We ran r2SCAN on O replacing C (O(C)) (next to 6 Zr) in Zr5TiC6 [P-1, no. 2] (1 in 18) and found that its lattice constant a is 3.290 Å, its lattice constant b is 6.577 Å, its lattice constant c is 7.354 Å, its mean distance from the doped site to its 6 nearest neighbours is 2.378 Å and its change in volume per atom is -0.329 %.
When a neutral Ag-site vacancy (V(Ag)) (next to 2 Ag, 3 Al and 7 Zn) in Ag3Zn4Al2 [C2/m, no. 12] (36-atom cell, from the pure elements) is calculated with LDA (remark: doubtful: it includes the strain energy of another functional's geometry), the defect formation energy is 1.22 eV.
When Sn replacing In (Sn(In)) in BeInAlSe4 [I-4, no. 82] (1 in 8) is calculated with r2SCAN, the calculated widest gap near the Fermi level is 1.332 eV and the calculated gap between filled and empty levels is 0.000 eV.
We ran PET-MAD-S 1.6 (machine-learned potential) on Ir replacing Pt (Ir(Pt)) in Ti3Pt [Pm-3n, no. 223] (1 in 8) and found that its substitution energy is 0.18 eV.
When Si substituting for Sb (4-fold site) in La2Ni4GeSb3 [P-4m2] (1 in 12) is calculated with HSE06 (remark: doubtful: it includes the strain energy of another functional's geometry), the substitution energy is -0.21 eV.
When BaMnGa2Ge [P2/m, no. 10] is calculated with r2SCAN, the lattice constant a is 4.636 Å, the lattice constant b is 4.739 Å and the lattice constant c is 4.737 Å.
We ran LDA on neutral B at an interstitial site (B(i)) in Y6BiSe5 [C2/m, no. 12] (36-atom cell, from the pure elements) (remark: doubtful: it includes the strain energy of another functional's geometry) and found that its defect formation energy is 2.58 eV.
When a neutral S-on-Te antisite defect (S(Te)) in a sheet of Ga2TeS (32-atom cell) is calculated with PBEsol (remark: doubtful), the ionization energy is 5.64 eV.
When a neutral Ti-site vacancy (V(Ti)) (site 1 of 4) in Ti4WAl2C3 [R3m, no. 160] (40-atom cell) is calculated with r2SCAN+SOC, the density of states within about 0.4 eV of the Fermi level is 0.334 states/eV per atom.
When lithium chloride [P63/mmc, no. 194] is calculated with SCAN (remark: doubtful: it includes the strain energy of another functional's geometry), the energy of formation is -2.09 eV/atom. As measured, LiCl (Fm-3m) has a formation enthalpy of -408.3 kJ/mol (at 298 K).
When Na2LaSbTeS3 [Pm, no. 6] is calculated with HSE06, the volume is 26.4 Å³/atom.
We ran LDA on a neutral Te-site vacancy (V(Te)) (next to 2 Hg and 2 Zn) in Hg3Zn3Se4Te2 [Cm, no. 8] (36-atom cell, from the pure elements) (remark: doubtful: it includes the strain energy of another functional's geometry) and found that its defect formation energy is 2.06 eV.
We ran PET-OMat-S (machine-learned potential) on the LuAuIn (10-10) surface [P-62m, no. 189] (13.3 Å film) and found that its surface energy is 1.11 J/m2.
When the Hf3NbCN2 (100) surface [I4mm, no. 107] (4.5 Å film) is calculated with r2SCAN+SOC (remark: doubtful), the density of states within about 0.2 eV of the Fermi level is 0.461 states/eV per atom.
We ran HSEsol on the Ti5Se4 (001) surface [I4/m, no. 87] (3.4 Å film) (remark: doubtful: the gap is so narrow that the bands may be crossed or inverted) and found that its calculated smallest direct gap is 0.104 eV.
When ScInN2 [P3m1, no. 156] is calculated with MACE-MPA-0 (machine-learned potential), the lowest optical phonon at the zone centre (negative if imaginary) is 79.18 cm⁻¹.
When the CaAu2Si2 (100) surface [I4/mmm, no. 139] (8.6 Å film) is calculated with HSE06, the calculated band gap is 0.00 eV.
We ran PBEsol on MgPtSn [P-62m, no. 189] and found that its elastic constant C33 is 93.87 GPa, its elastic constant C44 is 44.68 GPa, its Poisson's ratio (Hill average) is 0.349, its longitudinal speed of sound in a polycrystal is 3.882 km/s, its transverse speed of sound in a polycrystal is 1.870 km/s and its elastic Debye temperature is 234.9 K.
When the LaTa2Ru3 (110) surface [P4/mmm, no. 123] (4.4 Å film) is calculated with r2SCAN+SOC (remark: doubtful: it includes the strain energy of another functional's geometry), the surface energy is 1.88 J/m2.
We ran r2SCAN+D3(BJ)-ATM on a neutral Y-site vacancy (V(Y)) (6-fold site) in yttrium monoxide [R-3m, no. 166] (28-atom cell, Y-rich) and found that its defect formation energy is 5.88 eV.
When a thin film exposing the (010) face of RuSnSe (about 9 Å thick (on the ordered crystal's own axes), with S for the outermost Se) is calculated with r2SCAN, the density of states within about 0.2 eV of the Fermi level is 0.569 states/eV per atom.
We ran r2SCAN on a neutral Sc-site vacancy (V(Sc)) (7-fold site) in CsSc3Cu2Te6 [C2/m, no. 12] (36-atom cell, from the pure elements) (remark: doubtful) and found that its defect formation energy is 4.70 eV.
When the HgTlCl (100) surface [P4/nmm, no. 129] (8.7 Å film) is calculated with HSE06, the electron affinity is 3.42 eV.
We ran HSE06 on Ag8PdZnAl2 [P4mm] (middle pair) (remark: doubtful: it includes the strain energy of another functional's geometry) and found that its interaction energy of the pair (negative for attraction) is -0.195 eV.